Calculated properties

monoclinic HfTa$_{3}$C$_{4}$ (C2/m)
functional: PBEsol
enthalpy of formation: -0.79 eV atom⁻¹

La2Ni4InSi3 (P-4m2)
functional: r2SCAN-L
electronic density of states near the Fermi level (within about 0.2 eV): 0.690 states/eV per atom

MnCo (Pm-3m), +4.5% uniaxial strain along [001]
functional: LDA
orbital magnetic moment of the most magnetic element: 0.031 μ_B
E$_{strain}$: 13.42 meV atom⁻¹
uniaxial stress (+ tensile, − compressive): 8.653 GPa

tetragonal In$_{2}$B$_{3}$N$_{5}$ (I$\bar{4}$m2)
functional: PBEsol
computed energy gap: 0.56 eV

MgCu2SiS2Se2 (C2)
functional: PBEsol
a-axis lattice constant: 11.73 angstrom
lattice constant b: 5.515 angstrom
c lattice constant: 5.530 angstrom
mass per unit volume: 4.194 g/cm^3
mean nearest-neighbour distance: 2.256 angstrom
angle between the a and c axes of the conventional cell: 117.3 degrees

rhombohedral TiHfN$_{2}$ (R$\bar{3}$m), at 8 GPa
functional: HSE06
computed energy gap: 0.00 eV

Ca2MgO3 (P-3m1)
functional: PBEsol+D3(BJ)
hole effective mass (harmonic mean over directions): 0.878 m0
Hill-averaged shear modulus G$_{H}$: 91.33 GPa
Young's modulus E in the Hill approximation: 222.6 GPa
elastic tensor component C$_{11}$: 242.7 GPa
elastic tensor component C$_{12}$: 76.89 GPa

rhombohedral YCo$_{2}$NiGa$_{4}$ (R$\bar{3}$m), -1% uniaxial strain along [0001]
functional: HISS
electronic density of states near the Fermi level (within about 0.2 eV): 0.340 states/eV per atom

tetragonal Nb$_{5}$W$_{4}$Co (P4/mmm)
functional: PBEsol
remark: not the ground state; doubtful
mean atomic volume: 16.0 Å3/atom

orthorhombic SrAu$_{2}$GeS$_{2}$Se$_{2}$ (P2$_{1}$2$_{1}$2)
functional: rSCAN
remark: doubtful: it includes the strain energy of another functional's geometry
enthalpy of formation: -0.77 eV atom⁻¹

trigonal InGa$_{7}$Te$_{3}$Se$_{5}$ (P3m1)
functional: rev-vdW-DF2
mean atomic volume: 27.6 Å3/atom

In2SeS (Cm)
functional: LDA
computed minimum vertical band gap: 1.129 eV

1T-VTe2 (P-3m1)
functional: LDA
electronic density of states near the Fermi level (within about 0.2 eV): 0.837 states/eV per atom
average Fermi velocity: 2.843 10⁵ m/s
spin polarisation in the vicinity of the Fermi level: -1.57 %
maximum site-projected spin moment: 0.468 μ_B
orbital magnetic moment of the most magnetic element: 0.000 μ_B

monoclinic SrCoAl$_{2}$ (P2$_{1}$/m)
functional: r²SCAN
mass per unit volume: 4.007 g/cm^3
mean nearest-neighbour distance: 2.602 angstrom
a-axis lattice constant: 4.099 angstrom
lattice constant b: 7.120 angstrom
c lattice constant: 6.051 angstrom
angle between the a and c axes of the conventional cell: 109.7 degrees

monoclinic tin oxalate (C2/c), -1.5% biaxial strain in the (001) plane, other dimensions held
functional: rev-vdW-DF2
remark: doubtful
hole effective mass (harmonic mean over directions): 1.377 m0

hexagonal magnesium monosulfide (P6$_{3}$mc)
functional: r²SCAN
hole effective mass (harmonic mean over directions): 0.795 m0

tetragonal CdNiOS (P4/nmm)
functional: BLYP
electronic density of states near the Fermi level (within about 0.2 eV): 0.582 states/eV per atom

orthorhombic IrAsTe (Pmn2$_{1}$)
functional: RPA@r2SCAN
enthalpy of formation: -0.48 eV atom⁻¹

Ba2IrRhAs2F2 (P-4m2)
functional: PBEsol
enthalpy of formation: -1.89 eV atom⁻¹

V$_{2}$GaC MAX phase
functional: LDA
mean atomic volume: 11.3 Å3/atom

tetragonal CClN (I4mm), at 1.5 GPa
functional: BLYP+D3
electron effective mass: 1.20 m0

monoclinic GaAl$_{6}$NSb$_{6}$ (Cm)
functional: PBEsol
mean atomic volume: 25.3 Å3/atom

hexagonal dilithium peroxide
functional: HSE06
computed energy gap: 4.61 eV
observed: optical gap 3.0 eV (powder, 295 K, UV/Vis diffuse reflectance)

monoclinic C$_{2}$H$_{12}$B$_{2}$N$_{2}$ (P2$_{1}$/c), at 2 GPa
functional: ωB97X
computed energy gap: 12.62 eV